DFT results

With r2SCAN meta-GGA, we obtain for Ga2N3Y (space group P-3m1, #164) (remark: without LO-TO splitting) a top optical phonon of 637 cm⁻¹.
Calculations on NiSi2 (space group Fm-3m, #225) (ε_biax = +1.5% in the (001) plane, all other strains zero) with DFT-LDA (remark: without LO-TO splitting) yield a top optical phonon of 327 cm⁻¹.
Calculations on NdGdV2O6 (space group P4/mmm) with MACE-MPA-0 (machine-learned potential) (remark: without LO-TO splitting) yield a top optical phonon of 654 cm⁻¹.
Calculations on rutile O2Sn (uniaxial [100] strain of +1.5%) with rigid-ion Morse (force field) (remark: without LO-TO splitting) yield a top optical phonon of 849 cm⁻¹. As measured, unstrained O2Sn (rutile, P42/mnm) has a highest zone-centre phonon of 782 cm⁻¹ (single crystal, B2g).
Calculations on Si4Ta2TiZr (space group Pmm2, #25) with PET-OMAD-S (machine-learned potential) (remark: doubtful: it relaxed to a cell whose proportions differ from the given one's by over 8%; without LO-TO splitting) yield a top optical phonon of 451 cm⁻¹.
With PBE+D3(BJ), we obtain for AsIn2N (space group P-4m2, #115) (remark: without LO-TO splitting) a top optical phonon of 404 cm⁻¹.
Calculations on rocksalt CaTe (+2% [001] uniaxial strain, lateral dimensions fixed) with DFT (PBEsol) (remark: without LO-TO splitting) yield a top optical phonon of 163 cm⁻¹.
Calculations on AsGa6P5 (space group Cm, #8) with PET-OMAD-S (machine-learned potential) (remark: without LO-TO splitting) yield a top optical phonon of 367 cm⁻¹.
With MACE-MPA-0 (machine-learned potential), we obtain for wurtzite HgTe (remark: without LO-TO splitting) a top optical phonon of 121 cm⁻¹. Measurements on HgTe (zinc blende, F-43m) find a highest zone-centre phonon of 116 cm⁻¹ (film, 1.5 K, resonant Raman scattering).
With WC, we obtain for rhombohedral GeTe (+1.5% (0001) biaxial strain) (remark: without LO-TO splitting) a top optical phonon of 115 cm⁻¹. Experiment gives unstrained GeTe (rhombohedral, R3m) a highest zone-centre phonon of 122 cm⁻¹ (A1 mode, Raman).
With SevenNet-l3i5 (machine-learned potential), we obtain for LaO6Pb2Ta (space group Amm2, #38) (remark: without LO-TO splitting) a top optical phonon of 806 cm⁻¹.
With PET-MAD-S 1.6 (machine-learned potential), we obtain for Cs2GeCl6 (space group Fm-3m) (-2.25% biaxial strain in the (001) plane, other dimensions held) (remark: without LO-TO splitting) a top optical phonon of 297 cm⁻¹.